DFT results

Task: estimate the PW91 result for ordered Al0.25In0.75As (P-43m).
Answer: formation energy -0.31 eV/atom

Q: What does PBE+D3(BJ) give for Mg2CaCl6 (C2/m)?
A: The formation energy is -2.18 eV/atom.

Q: What does revTPSS give for Pb2SnGeCl8 (Pm) (remark: doubtful: it includes the strain energy of another functional's geometry)?
A: The formation energy is -1.02 eV/atom.

Q: What does PET-MAD-S 1.6 (machine-learned potential) give for ordered InAs0.25P0.75 (P-43m)?
A: The formation energy is -0.37 eV/atom.

Q: What does r2SCAN give for ZrHfTiGeO8 (Pm)?
A: The formation energy is -3.06 eV/atom.

Q: What does MACE-MPA-0 (machine-learned potential) give for Al3InGa2N6 (P1)?
A: The formation energy is -0.89 eV/atom.

Task: estimate the SevenNet-l3i5 (machine-learned potential) result for RuIr (R-3m).
Answer: formation energy 0.02 eV/atom

Q: What does PET-OMat-S (machine-learned potential) give for K4MnZnTe4 (I222)?
A: The formation energy is -0.84 eV/atom.

Q: What does r2SCAN+D3(BJ) give for ordered Hf0.75Zr0.25Se2 (C2/m)?
A: The formation energy is -1.57 eV/atom.

Task: estimate the PBE result for a two-dimensional crystal of Bi6Te6Se2S.
Answer: formation energy -0.29 eV/atom

Q: What does PBEsol give for TaMn2 (P6_3/mmc)?
A: The formation energy is -0.28 eV/atom.
When TaMn2 (P63/mmc) is measured, the formation enthalpy is -43 kJ/mol, or -0.15 eV per atom (give or take 0.026, by direct synthesis calorimetry).

Task: estimate the WC result for CdSnAsP (Cc) (remark: doubtful: it includes the strain energy of another functional's geometry).
Answer: formation energy -0.09 eV/atom

Q: What does PW91 give for rock-salt TiN (Fm-3m) (remark: doubtful: it includes the strain energy of another functional's geometry)?
A: The formation energy is -1.74 eV/atom.
Measurements on it find a formation enthalpy of -338 kJ/mol, or -1.75 eV/atom (cubic, 298 K).

Q: What does SevenNet-0 (machine-learned potential) give for NaCl-type LaAs?
A: The formation energy is -1.57 eV/atom.
As measured, LaAs (Fm-3m) has a formation enthalpy of -73 kcal/mol (NaCl structure).

Task: estimate the MACE-MPA-0 (machine-learned potential) result for ZnCdSn2O6 (R3).
Answer: formation energy -1.62 eV/atom

Task: estimate the r2SCAN result for GeHf4SnN8 (Pm) (remark: doubtful: it includes the strain energy of another functional's geometry).
Answer: formation energy -1.10 eV/atom